Computed values

| formula | space group | theory | ΔE$_f$ [eV per atom] | experimental value |
|---|---|---|---|---|
| Zr2Ga | I4/mcm | rev-vdW-DF2 | -0.48 | formation enthalpy = -160 kJ/mol (give or take 0.022, by direct synthesis calorimetry) |